formula, symmetry, measured, method, result
monoclinic CePbNa2Br8, P2/m, -, r2SCAN+rVV10, energy above hull 44 meV/atom; cohesive energy 3.35 eV/atom; density 4.30 g/cm³; formation energy with spin-orbit coupling -1.528 eV/atom
orthorhombic ThH2S, Pmmn, -, r2SCAN, formation energy -1.3 eV per atom
trigonal Ga6Ti10C, P-31m, -, r2SCAN, volume 16 Å³ per atom
rhombohedral Al2IrBa, R-3m, -, r2SCAN, daylight through a 10 nm film 44 %; width of hyperbolic range 0.07 eV; mean interband ε2 from 800 to 2500 nm 15
tetragonal Ir3RhCa2Si4, P-4m2, -, r2SCAN, permittivity at 633 nm (ε1) -6.4; permittivity at 633 nm (ε2) 16
rhombohedral Ce3PbK3S8, R-3m, -, r2SCAN+rVV10, theoretical band gap 0.0 eV
Ag3Au6Zn, P21/m, -, r2SCAN, mean Bader basin volume (Ag) 15.8 Å³; mean Bader basin volume (Au) 18.7 Å³; mean Bader basin volume (Zn) 11.4 Å³
Ta6MnGa, Pm-3, -, r2SCAN, net magnetic moment 0.1 μB per atom
hexagonal InPt2Gd, P6_3/mmc, -, r2SCAN, bulk modulus 131 GPa
tetragonal ZnLa2O2, I4/mmm, -, r2SCAN, resistivity times mean free path along worst axis 76.2 ×10⁻¹⁶ Ω m²
FrAuO2, Cmcm, -, r2SCAN+rVV10, formation energy -0.9 eV per atom
KCuPO4, Cmce, -, r2SCAN, bulk over shear modulus 2.12; longitudinal sound speed 4.81 km/s; transverse sound speed 2.59 km/s; mean sound speed 2.89 km/s; Debye temperature 352 K; minimum lattice thermal conductivity 0.93 W/(m K)
La2Ag2GeSi, P3m1, -, r2SCAN, mean Bader charge (La) 1.58 e; mean Bader charge (Ag) -0.60 e; mean Bader charge (Ge) -1.01 e; mean Bader charge (Si) -0.97 e
triclinic V3Cu5TlO13, P-1, volume = 12.24 Å³/atom (diffraction), r2SCAN+U, volume 12 Å³ per atom
Ag3Zr3S8, R-3m, -, r2SCAN, volume 22 Å³ per atom
orthorhombic C7H8ClNOZn, P2_12_12_1, -, r2SCAN+rVV10 shifted to the HSE06 gap, refractive index at 589 nm (along a) 1.69; refractive index at 589 nm (along b) 1.82; refractive index at 589 nm (along c) 1.70
trigonal CuKIF, P3m1, -, r2SCAN+rVV10, electron density of states mass 0.29 m_e; effective density of conduction states at 300 K 4e+18 per cm³; distance to the next conduction band 1.65 eV; hole mass 1.1 m_e; hole density of states mass 3.6 m_e; effective density of valence states at 300 K 1.7e+20 per cm³
BaPt2Sb2, C2/m, -, r2SCAN+rVV10, formation energy -0.9 eV per atom
NiIr3Ga4, I4/mmm, -, r2SCAN, mean Bader charge (Ni) -0.04 e; mean Bader charge (Ir) -1.00 e; mean Bader charge (Ga) 0.76 e
monoclinic ordered Ag3AuSe1.5S0.5, C2, -, r2SCAN, energy above hull 3 meV/atom; cohesive energy 3.03 eV/atom; density 8.78 g/cm³; formation energy with spin-orbit coupling -0.136 eV/atom
In6Sn, R-3, -, r2SCAN, states at Fermi level with spin-orbit coupling 0.43 per eV per atom
Na2Mo3Te3O16, C2, -, r2SCAN, nearest neighbours (Mo–O) 1.72 Å; nearest neighbours (Te–O) 1.86 Å; nearest neighbours (Na–O) 2.33 Å
La6As2SeS3, C2/m, -, r2SCAN+rVV10, interband ε2 (3 eV) 4.7; interband ε2 (5 eV) 6.2
monoclinic SnFeF4, C2/c, -, r2SCAN+U, distance to the next valence band of its spin 0.00 eV